shcherbinaite (V2O5) was studied in r2SCAN+rVV10, where its atomic volume equals 12.3 Å³/atom. When it is measured, the volume is 12.65 Å³/atom (diffraction).
Ag3Al5S9 [P21] was studied in r2SCAN+rVV10, where its atomic volume equals 21.2 Å³/atom.
Within HSE06, Lu3Ga5O12 garnet is found to have an atomic volume of 11.3 Å³/atom.
Au2Ta12N11 [No. 166] was studied in r2SCAN, where its atomic volume equals 11.6 Å³/atom.
Within r2SCAN, W7TcSi2 [No. 123] is found to have an atomic volume of 15.0 Å³/atom.
Within r2SCAN+rVV10, Os2SiS3 [No. 2] is found to have an atomic volume of 15.7 Å³/atom.
Within r2SCAN+rVV10, CaWN2 [No. 194] is found to have an atomic volume of 11.1 Å³/atom.
ordered BeGe0.5Si0.5P2 [No. 82] was studied in r2SCAN, where its atomic volume equals 17.1 Å³/atom.
CuScW2O8 [No. 15] was studied in r2SCAN, where its atomic volume equals 11.4 Å³/atom.
Y11PdW12O48 [No. 6] was studied in r2SCAN+U, where its atomic volume equals 13.0 Å³/atom.
Fe2CoAs [F-43m] was studied in r2SCAN, where its atomic volume equals 11.6 Å³/atom.
Within r2SCAN, low-temperature Mn4Al11 is found to have an atomic volume of 14.2 Å³/atom. In experiments on Mn4Al11 (P-1), the volume is 14.45 Å³/atom (diffraction).